We ran HSE06 on Nb8ReN9 (R3m) (far pair) and found that its density of states N(E) averaged over approximately E$_{F}$ ± 0.4 eV is 0.226 states/eV per atom.
We ran HSE12s on monoclinic Ru$_{3}$PtPd$_{2}$Si$_{3}$ (Pm, No. 6) and found that its density of states N(E) averaged over approximately E$_{F}$ ± 0.4 eV is 0.450 states/eV per atom.
We ran BEEF-vdW on ZrSeTe (P21/m) and found that its calculated energy separation between the highest filled and lowest empty states is 0.000 eV.
We ran HSE06 on an antimony-on-selenium substitution in rhombohedral ZnAlAsSe (R3m, No. 160) (1 out of 7) and found that its calculated energy separation between the highest filled and lowest empty states is 0.000 eV.
We ran GGA-PBEsol on N substituting for O (site 4 of 4) in Cu3Nb2O8 (P-1) (1 in 16) (remark: not the ground state; doubtful: the moment doesn't fit the electron count, so bands are partly filled on this k-mesh) and found that its density of states N(E) averaged over approximately E$_{F}$ ± 0.4 eV is 0.336 states/eV per atom, its spin polarisation in the vicinity of the Fermi level is -4.52 %, its net spin magnetic moment per cell is 3.903 Bohr magnetons and its largest single-site spin moment (m$_{max}$) is 0.518 Bohr magnetons.
When tetragonal Zr$_{4}$Ag (I4/mmm, No. 139) is calculated with r²SCAN, the density of states N(E) averaged over approximately E$_{F}$ ± 0.2 eV is 0.808 states/eV per atom.
When a neutral Pt vacancy in Co3Pt (I4/mmm) (32-atom cell) is calculated with r2SCAN+rVV10, the density of states N(E) averaged over approximately E$_{F}$ ± 0.4 eV is 0.815 states/eV per atom, the spin polarisation in the vicinity of the Fermi level is -70.14 %, the net spin magnetic moment per cell is 49.64 Bohr magnetons and the largest single-site spin moment (m$_{max}$) is 2.096 Bohr magnetons.
We ran optB88-vdW on CuAu-type NbIr and found that its density of states N(E) averaged over approximately E$_{F}$ ± 0.4 eV is 0.860 states/eV per atom.
When the (110) facet of tetragonal ScZr$_{4}$N$_{5}$ (I4/m, No. 87) (film 20.3 angstroms in thickness) is calculated with LDA (remark: doubtful: it includes the strain energy of another functional's geometry), the specific surface energy is 2.59 J/m².
We ran HSE06 on triclinic SnPb$_{2}$O$_{4}$ (P1, No. 1) (remark: doubtful: it includes the strain energy of another functional's geometry) and found that its formation energy per atom is -1.19 eV per atom.
We ran r²SCAN on V_Ba⁰ in double perovskite Ba₂MgUO₆ (40-atom supercell) and found that its net spin magnetic moment per cell is 2 Bohr magnetons and its largest single-site spin moment (m$_{max}$) is 0.075 Bohr magnetons.
We ran HSE12s on the (110) facet of cubic MgAgP (F-43m, No. 216) (film 8.6 angstroms in thickness) and found that its valence band maximum below the vacuum level is 4.41 eV.
We ran GGA-PBEsol on orthorhombic cadmium(II) telluride (CdTe) (Pnma, No. 62) and found that its volume is 32.1 Å³ per atom. In experiments on CdTe (F-43m), the volume is 34.01 Å³/atom (diffraction).
We ran PET-OMat-S (machine-learned potential) on the (001) facet of orthorhombic Fe$_{3}$Ni$_{2}$ (Pmna, No. 53) (film 11.3 angstroms in thickness) and found that its specific surface energy is 2.14 J/m².
When neutral nickel on the tantalum site in hexagonal TaNiGe (P-62m, No. 189) (27-atom simulation cell) is calculated with r²SCAN, the mean outward displacement of first-shell atoms from the defect site is -0.019 Å and the displacement d$_{max}$ of the most displaced host atom is 0.253 Å.
We ran PET-OMat-S (machine-learned potential) on a sulfur-on-bromine substitution (next to 2 Th) in a sheet of SrThBr$_{6}$ (1 out of 24) and found that its ΔE$_{sub}$ is 1.28 eV.
When the (110) facet of tetragonal Ti$_{2}$WCu (P4/mmm, No. 123) (film 8.9 angstroms in thickness) is calculated with vdW-DF2 (remark: doubtful: it includes the strain energy of another functional's geometry), the specific surface energy is 1.96 J/m².
We ran PET-MAD-S 1.6 (machine-learned potential) on tetragonal SrCuAsF (P4/nmm, No. 129) and found that its formation energy per atom is -1.97 eV per atom.
We ran r2SCAN+SOC on Ta substituting for Hf in Hf3Ti3GeSi2 (P31m) (1 in 9) (remark: doubtful: it includes the strain energy of another functional's geometry) and found that its ΔE$_{sub}$ is 0.37 eV.
When orthorhombic Sc$_{3}$FeC$_{4}$ (Immm, No. 71) is calculated with HSE06, the calculated energy gap is 0.00 eV. In the lab, it shows a band gap of 0 eV (a metal, no gap).
We ran HSE06 on the (100) facet of tetragonal SrMg$_{2}$InGe (I4mm, No. 107) (film 9.1 angstroms in thickness) (remark: doubtful: it includes the strain energy of another functional's geometry) and found that its specific surface energy is 0.84 J/m².
We ran GGA-PBEsol on monoclinic Nb$_{3}$Mo$_{2}$CrC$_{5}$N (Cm, No. 8) (remark: not the ground state) and found that its net magnetization is 0.09 μB per atom.
We ran HSE06 on a barium-on-yttrium substitution in AlB2-type yttrium diboride (1 out of 8) and found that its ΔE$_{sub}$ is 5.09 eV.
When a neutral missing zirconium atom in tetragonal ZrMnPt$_{2}$ (I4/mmm, No. 139) (32-atom simulation cell) is calculated with r²SCAN, the mean outward displacement of first-shell atoms from the defect site is -0.086 Å and the displacement d$_{max}$ of the most displaced host atom is 0.323 Å.